DFT-HSE06 predicts that MgZn4Se5 (P3m1) has a calculated band gap Eg of 2.51 eV.
DFT-HSE06 gives Ag2CdGeS4 (Pna21, #33) a calculated band gap Eg of 2.01 eV. Experiment gives it a band gap of 2.32 eV (UV/vis/NIR diffuse reflectance).